According to r2SCAN+rVV10, interstitial H in ZnSnBiSb (space group R3m) has an interstitial hydrogen binding energy of -0.83 eV, a volume change on inserting one H atom of 13.8 Å3 and a change in the cell's net magnetic moment due to a single hydrogen interstitial of 0.00 Bohr magnetons.

At the r2SCAN+rVV10 level, trigonal indium gallium antimonide InGa5Sb29 (space group P3m1, trigonal) shows a net spin moment of 0.00 μB per atom.

According to r2SCAN+rVV10, tetragonal zinc orthogermanate (space group I-42d, tetragonal) (no spin) has a cell volume per atom of 11.9 A^3/atom. Measurements on Zn2GeO4 (R-3) find a volume of 13.41 Å³/atom (diffraction).

At the r2SCAN meta-GGA level, orthorhombic terbium indium silicide Tb6InSi2 (space group Immm, orthorhombic) (remark: 4f moments left out) shows a net spin moment of 0.04 μB per atom.

At the r2SCAN meta-GGA level, RaSc2Os (space group Cmcm) shows a theoretical density of 6.11 g cm⁻³ and an atomization energy per atom of 4.68 eV atom⁻¹.

According to r2SCAN meta-GGA, hexagonal Au3K2Si4O8 (space group P6/mmm, hexagonal) has a net spin moment of 0.00 μB per atom.

At the r2SCAN+rVV10 level, rhombohedral Sb2Te (space group R-3m, rhombohedral) shows a net spin moment of 0.00 μB per atom.

According to r2SCAN, against HSE06's band edges, a Br-for-F substitution in orthorhombic Cd3SiO4F2 (space group Pnma, orthorhombic) has a donor CTL below the CB minimum of 2.89 eV and a depth of the defect's deepest level from the nearer band edge of 0.81 eV.

At the r2SCAN+rVV10 level, tetragonal Cd5Te4Se (space group I-4, tetragonal) shows a ΔH_f of -0.53 eV atom⁻¹.

At the HSE06 hybrid DFT level, triclinic Bi16GeSi11O49 (space group P1, triclinic) shows a computed band gap of 5.07 eV.

According to r2SCAN meta-GGA, monoclinic Al4Zn4Mg4Ag3LiO16 (space group C2/m, monoclinic) has a cell volume per atom of 10.3 A^3/atom.

According to HSE06 hybrid DFT, hexagonal B11C3N10 (space group P-6m2, hexagonal) has a computed minimum direct band gap of 2.21 eV.

At the r2SCAN+U level, Li4Be3V3O12Cl (space group P-43n) shows a theoretical density of 2.52 g cm⁻³ and an energy above the convex hull of competing phases of -16 meV per atom.

At the r2SCAN meta-GGA level, monoclinic hafnium zirconium aluminum boride HfZrAl19B42 (space group Pm, monoclinic) shows a cell volume per atom of 8.7 A^3/atom.

At the HSE06 hybrid DFT level, monoclinic TaLi2RbSi4O12 (space group C2, monoclinic) shows a computed band gap of 6.42 eV.

According to a search for hops corrected in HSE06 (with a learned potential, which alone relaxed some or all structures), rhombohedral Al4Li20H7F25 (space group R3, rhombohedral) (ion: Li, by: vacancy, directions: 3) has a Li vacancy migration barrier for 3D diffusion (HSE06) of 0.13 eV.

At the r2SCAN meta-GGA level, triclinic TiCs2P4O13 (space group P-1, triclinic) shows an electron polaron level below the CBM of 1.95 eV and an electron self-trapping energy of 0.93 eV.

At the DD-RSH-CAM with spin-orbit coupling level, tetragonal zinc germanium diphosphide (space group P-4m2, tetragonal) shows a computed band gap of 0.92 eV. In experiments on ZnGeP2 (chalcopyrite, I-42d), the band gap is 2.2 eV (0 K, direct).

At the r2SCAN meta-GGA level, the (210) surface of MgTe (space group Fm-3m) shows a surface formation energy of 0.39 J/m2.

At the r2SCAN meta-GGA level, trigonal Nb6ScMgLiO11 (space group P3m1, trigonal) shows a shear modulus of elasticity of 90 GPa and a Young's modulus of elasticity of 231 GPa.

According to r2SCAN meta-GGA, monoclinic titanium(IV) oxide (space group P2_1/c, monoclinic) has a cell volume per atom of 10.3 A^3/atom. In experiments on TiO2 (P42/mnm), the volume is 10.41 Å³/atom (diffraction).

According to r2SCAN+rVV10, rhombohedral magnesium indium selenide Mg2In2Se5 (space group R3m, rhombohedral) has a theoretical density of 4.66 g cm⁻³, an energy above the convex hull of competing phases of 40 meV per atom and an atomization energy per atom of 3.49 eV atom⁻¹.

At the r2SCAN meta-GGA level, tetragonal TiZrSrBaN4 (space group P4mm, tetragonal) shows a K_0 of 110 GPa.

At the r2SCAN meta-GGA level, monoclinic KSbS3 (space group P2_1, monoclinic) shows a net spin moment of 0.00 μB per atom.

According to r2SCAN+rVV10, monoclinic indium gallium telluride In4GaTe5 (space group Cm, monoclinic) has a theoretical density of 5.58 g cm⁻³, an energy above the convex hull of competing phases of 8 meV per atom and an atomization energy per atom of 3.04 eV atom⁻¹.

At the r2SCAN+rVV10 level, trigonal barium cadmium sulfide BaCd3S4 (space group P3_121, trigonal) shows a ΔH_f of -1.17 eV atom⁻¹.

According to r2SCAN meta-GGA, BaYRu4As4 (space group P4/mmm) has a net spin moment of 0.00 μB per atom.

According to r2SCAN+rVV10, a (010)-oriented orthorhombic Al7As4PS3 surface (space group Pmc2_1, orthorhombic) has a surface formation energy of 0.76 J/m2.

According to HSE06 hybrid DFT, KBeSb (space group P63/mmc) has a computed minimum direct band gap of 1.69 eV, a computed band-gap energy (incl. SOC) of 1.18 eV, a theoretical density of 3.39 g cm⁻³ and an energy above the convex hull of competing phases of 18 meV per atom.

According to HSE06 hybrid DFT, trigonal Ge7S3 (space group P-3, trigonal) has a cell volume per atom of 25.3 A^3/atom.

According to r2SCAN meta-GGA, cubic Li-Pd-Zn compound Li2PdZn (space group F-43m, cubic) has a shear modulus of elasticity of 21 GPa and a Young's modulus of elasticity of 57 GPa.

At the RPBE level, AgBi2Te4 (space group C2/m) (remark: on (100)) shows a C_dl (RPBE) of 14.0 μF/cm² and a PZC (RPBE) of 0.49 V.